{"formula": "BaSrZr2O6", "sg": "No. 121", "xc": "revPBE", "remark": "doubtful: it includes the strain energy of another functional's geometry", "E_f [eV atom⁻¹]": -3.10}
{"formula": "KCoAsO4", "sg": "No. 148", "xc": "PBE+U", "volume [Å^3/atom]": 15.6}
{"formula": "Hf2ZrSnSe8", "sg": "No. 10", "case": "keeping the Hf2ZrSnS8 lattice", "xc": "PBE+D3(BJ)", "nearest-neighbor distance averaged over all atoms [angstrom]": 2.642, "average distance from the Se site to its 3 nearest neighbors [angstrom]": 2.649}
{"formula": "In4Ga2P3Sb3", "sg": "No. 8", "case": "(001) plane strained biaxially by +1.6%", "xc": "MACE-MPA-0+D3(BJ) (machine-learned potential)", "volume [Å^3/atom]": 28.2}
{"formula": "cubic CsPbBr3", "sg": "No. 221", "measured": "volume 40.45 Å³/atom (diffraction)", "xc": "PET-OMAD-S (machine-learned potential)", "volume [Å^3/atom]": 40.5}
{"formula": "α-cristobalite SiO2", "sg": "No. 92", "measured": "SiO2 (P42/mnm): optical gap 8.75 eV (single crystal, 290 K, optical absorption threshold)", "xc": "RPBE", "theoretical min. direct gap [eV]": 5.726}
{"formula": "ZrC", "sg": "No. 186", "case": "initially P63mc, polymorph 2", "xc": "DFT (LDA)", "theoretical band-gap energy [eV]": 0.50}
{"formula": "Au", "sg": "No. 225", "measured": "volume 16.96 Å³/atom (diffraction)", "xc": "optB88-vdW", "volume [Å^3/atom]": 18.0}